BaTe3 [P-421m], (1 0 0) face, 11.9 Å thick film; HSE06; ionization potential: 5.4 eV
Te [P3121], (0001) face, 6.0 Å thick film; r2SCAN; ionization potential: 5.8 eV [experiment: Te (P3121): ionisation energy = 4.9 eV (photoemission threshold)]
In2TeS, sheet; PBE; ionization potential: 5.7 eV
GaBiSb6Se4Te8, two-dimensional structure; PBE (remark: doubtful); ionization potential: 5.0 eV
monoclinic GaAlO3 [C2/m], (1 0 0) face, 17.5 Å thick film; PBE; ionization potential: 6.9 eV
hexagonal Na3Bi [P63/mmc], (0001) face, 19.2 Å thick film; r2SCAN; ionization potential: 2.9 eV
zinc-blende GaP [F-43m], (110) surface, 9.6 Å film; PBE; ionization potential: 5.4 eV [experiment: ionisation energy = 6.01 eV ((110) face)]
HfSiO4 [Cmmm], (0 1 0) face, 9.8 Å thick film; rSCAN; ionization potential: 7.1 eV
SnGeO4 [I-4m2], (1 0 0) face, 5.9 Å thick film; r2SCAN; ionization potential: 6.6 eV
ZnWO4, film with its surfaces parallel to the (001) planes, approximately 7 Å thick; PBEsol; ionization potential: 7.6 eV
Na2PtH6 [Fm-3m], (1 1 1) face, 12.5 Å thick film; LDA; ionization potential: 5.8 eV
Ga3PAs2 [P63mc], (10-10) face, 3.4 Å thick film; PBEsol; ionization potential: 5.3 eV
RbLaO2 [R-3m], (11-20) face, 7.5 Å thick film; PBE+D3(BJ); ionization potential: 3.2 eV
c-Si, (1 1 1) face, 12.6 Å layer with hydrogen surface passivation; r2SCAN; ionization potential: 4.9 eV
GaTe, neutral Te(Ga) (site 2 of 3) in a sheet, calculated in a cell of 36 atoms; PBE (remark: doubtful); ionization potential: 4.6 eV
HgTe [F-43m], (110) surface, 9.4 Å film; PBEsol; ionization potential: 5.0 eV [experiment: HgTe (F-43m): ionisation energy = 5.5 eV (photoelectric threshold)]
SnPb3S2Se2, sheet; PBEsol (remark: doubtful); ionization potential: 4.3 eV
alpha-GeSe, two-dimensional structure, 4-layer stack; rev-vdW-DF2; ionization potential: 4.7 eV [experiment: GeSe (orthorhombic (GeS-type, Pnma)): ionisation energy = 5.47 eV (photoemission)]
rhombohedral In2O3, (0001) face, 9.7 Å thick film; revPBE; ionization potential: 6.4 eV [experiment: In2O3 (Ia-3): ionisation energy = 8.15 eV]
m-Li2ZrO3, (0 1 0) face, 4.5 Å thick film; r2SCAN; ionization potential: 4.9 eV
BiSbSe2Te [R3m], two-dimensional structure, 2-layer stack; r2SCAN+D3(BJ); ionization potential: 5.6 eV
BaSe2 [C2/c], (0 1 0) face, 12.0 Å thick film; HSE06@PBE; ionization potential: 4.6 eV
anti-Ruddlesden–Popper Ca4As2O [I4/mmm], (100) surface, 9.0 Å film; WC; ionization potential: 2.6 eV
GeSiO4 [Cmmm], (010) surface, 6.1 Å film; PBEsol; ionization potential: 8.0 eV